Computed values

| formula | symmetry | case | theory | remark | result | measured |
|---|---|---|---|---|---|---|
| Zn6Se2STe3 | P31m | - | PET-MAD-S 1.6 (machine-learned potential) | - | shear modulus (Hill average) 26.46 GPa; Young's modulus (Hill average) 68.32 GPa; highest zone-centre vibration of the computed cell 289.3 cm⁻¹; energy of mixing from Zn2SeTe and Zn2STe in the P3m1 structure -1.023 meV/atom | - |
| Ti2TaNbO8 (titanium tantalum niobium oxide) | Pm | - | DFT-PBE | doubtful: it includes the strain energy of another functional's geometry | formation energy -2.79 eV per atom | - |
| L10 CuNi | P4/mmm | (110) face, d_slab = 10.3 Å | DFT (LDA) | - | work function 5.27 eV | - |
| Ge2Si3C3Sn2 | P3m1 | boron incorporated on the carbon sublattice (site 1 of 3), substitution level 1/9 | DFT-r2SCAN | doubtful: it includes the strain energy of another functional's geometry | substitution energy -0.47 eV | - |
| HfSn2Se6 (hafnium tin selenide) | C2/m | atomically thin sheet, N = 2 layers | PBE+D3(BJ) | - | mean distance to the nearest neighbour 2.700 Å; height between the outermost atoms 9.307 Å; mean spacing of the layers 6.090 Å | - |
| Hf2TiS6 (hafnium titanium sulfide) | C2/m | neutral sulfur monovacancy (next to 1 Hf and 2 Ti), 27 atoms/cell | DFT-PBEsol | - | net spin moment of the cell 0.000 μB; largest spin moment on one atom 0.000 μB | - |
| Ta2VC3 (tantalum vanadium carbide) | Immm | (010) face, d_slab = 8.7 Å | DFT-PBEsol | - | density of states within about 0.2 eV of the Fermi level 0.377 states/eV per atom | - |
| MgCdZnO3 (magnesium cadmium zinc oxide) | Imm2 | antimony incorporated on the cadmium sublattice, substitution level 1/5 | PBE+D3(BJ) | doubtful: it includes the strain energy of another functional's geometry | substitution energy 1.54 eV | - |
| cadmium selenide | - | (10-10)-cut slab, around 15 angstroms thick, outermost selenium swapped out for tellurium | DFT-HSE06 | - | electron affinity 4.11 eV | - |
| Al3Ga2P2As3 | Imm2 | (100) face, d_slab = 4.0 Å | DFT-PBE | - | calculated smallest direct gap 1.944 eV | - |
| ordered PbS0.8Te0.2 | C2/m | - | PET-OMat-S (machine-learned potential) | - | bulk modulus 46 GPa | - |
| PbSnI6 (lead tin iodide) | R3 | - | PBE+D3 | - | lowest optical phonon at the zone centre (negative if imaginary) 28.55 cm⁻¹ | - |
| iridium dioxide | P4_2/mnm | (001) face, d_slab = 4.7 Å | DFT-PBEsol | - | surface energy 2.93 J/m² | - |
| diindium tritelluride | Immm | neutral tellurium monovacancy (site 1 of 4), In-rich limit, 30-atom supercell | DFT-r2SCAN | doubtful: it includes the strain energy of another functional's geometry | formation energy 0.44 eV | - |
| ordered Mg0.5Zn0.5O | Pmmn | -2% biaxial strain in the (010) plane | DFT-PBEsol | - | lattice constant a 2.948 Å; lattice constant b 4.322 Å; lattice constant c 5.867 Å | - |
| rocksalt yttrium antimonide | - | (001) face, d_slab = 9.3 Å | PET-OMAD-S (machine-learned potential) | - | surface energy 0.63 J/m² | - |
| IrNiSi2 (iridium nickel silicide) | Pmn2_1 | (100) face, d_slab = 3.5 Å | DFT-PBE | - | surface energy 1.79 J/m² | - |
| rutile GeO2 | P42/mnm | (100) surface, 4.4 Å film | HSE06@PBE | - | calculated smallest direct gap 4.441 eV | bulk GeO2 (rutile, P42/mnm): band gap 4.6 eV (single crystal, spectroscopic ellipsometry) |
| aluminum oxide | R-3 | neutral aluminum monovacancy (site 3 of 3), Al-rich limit, 40-atom supercell | DFT-r2SCAN | - | formation energy 11.80 eV | - |
| Mg2C2O3Se3 | C2 | nitrogen incorporated on the oxygen sublattice (3-fold site), substitution level 1/9 | DFT-PBE | - | substitution energy 3.30 eV | - |
| Hf-Ti-Ni-Sn compound HfTiNi2Sn2 | Pmn2_1 | (110) face, d_slab = 3.8 Å | PET-OMat-S (machine-learned potential) | - | surface energy 1.73 J/m² | - |
| WTiC2 (tungsten titanium carbide) | P-6m2 | (11-20) face, d_slab = 3.6 Å | DFT-PBEsol | - | work function 4.28 eV | - |
| La-Th-Zn compound LaTh3Zn2 | Fmm2 | (110) face, d_slab = 9.7 Å | DFT-r2SCAN | - | work function 3.23 eV | - |
| orthorhombic dimolybdenum carbide | - | - | DFT-PBEsol | - | lattice constant a 4.706 Å; lattice constant b 6.016 Å; lattice constant c 5.179 Å | a = 4.737, b = 6.032, c = 5.202 Å (powder XRD, on the paper's own axes) |
| Na2Li4InSb (sodium lithium indium antimonide) | R-3m | (10-10) face, d_slab = 4.2 Å | DFT-PBEsol | - | mean distance to the nearest neighbour 2.820 Å; distance between the film's outermost nuclei 5.719 Å; shortest distance between two atoms 2.673 Å | - |
| tetragonal SrTiO3 | I4/mcm | - | DFT-r2SCAN | - | formation energy -3.46 eV per atom | SrTiO3 (perovskite, Pm-3m): formation enthalpy -397 kcal/mol (298 K) |
| ordered ZnS0.8Se0.2 | Cm | aluminum incorporated on the zinc sublattice (site 5 of 5), substitution level 1/15 | DFT-PBE | - | lattice constant a 6.779 Å; lattice constant b 3.914 Å; lattice constant c 16.15 Å; mean distance from the doped site to its 4 nearest neighbours 2.352 Å; change in volume per atom 1.755 % | - |
| 2H-WSSe | - | atomically thin sheet, N = 2 layers | DFT-PBE | doubtful | electron affinity 4.73 eV | - |
| ordered Ga1.5Al0.5O3 | R3 | tin incorporated on the gallium sublattice (site 3 of 3), 8.33% Sn-doped | DFT-PBEsol | - | calculated widest gap near the Fermi level 2.811 eV; calculated gap between filled and empty levels 0.000 eV | Ga1.5Al0.5O3 (alloy, monoclinic beta, C2/m): band gap 5.15 eV (film, XPS energy loss onset) |
| BaZrAg2Sb4 | P4mm | Sc substituting for Zr, 1 in 4 | DFT (LDA) | doubtful | substitution energy -0.41 eV | - |
| In2SbBi | - | (11-20)-cut slab, ~7 Å slab cut parallel to {110} of the cubic parent structure, with P occupying the outermost Bi sites | DFT-HSE06 | - | calculated band gap 0.84 eV | - |
| Al2GaAs2P | Cm | (010) face, d_slab = 8.0 Å | HSE06@PBE | - | calculated band gap 1.92 eV | - |